CHGNet 0.3.0 (machine-learned potential) predicts that Ni (space group Fm-3m) (+1.6% biaxial strain in the (111) plane) has a mean atomic volume of 10.9 Å^3/atom. In experiments on unstrained Ni (Fm-3m), the volume is 10.94 Å³/atom (diffraction). DFT-r2SCAN predicts that InScAl2O6 (space group P21/c) (-1% biaxial strain in the (001) plane) has a mean atomic volume of 10.7 Å^3/atom. DFT-PBE predicts that NaLiClI (space group R3m) (at 1 GPa) has a mean atomic volume of 24.4 Å^3/atom. DFT-PBEsol predicts that AlScGa$_{4}$In$_{2}$Se$_{12}$ (space group P1) has a mean atomic volume of 23.5 Å^3/atom. DFT-PBE predicts that BiLa$_{2}$FeO$_{6}$ (space group R-3) has a mean atomic volume of 15.1 Å^3/atom. SevenNet-0 (machine-learned potential) predicts that Bi$_{3}$In$_{5}$ (space group I4/mcm) (-1.5% uniaxial strain parallel to [110]) has a mean atomic volume of 29.9 Å^3/atom. DFT-PBEsol gives ordered In$_{0.75}$Ga$_{0.25}$P (space group P-43m) a mean atomic volume of 24.0 Å^3/atom. rev-vdW-DF2 gives MoTiSeTe$_{3}$ (space group P3m1) a mean atomic volume of 24.9 Å^3/atom.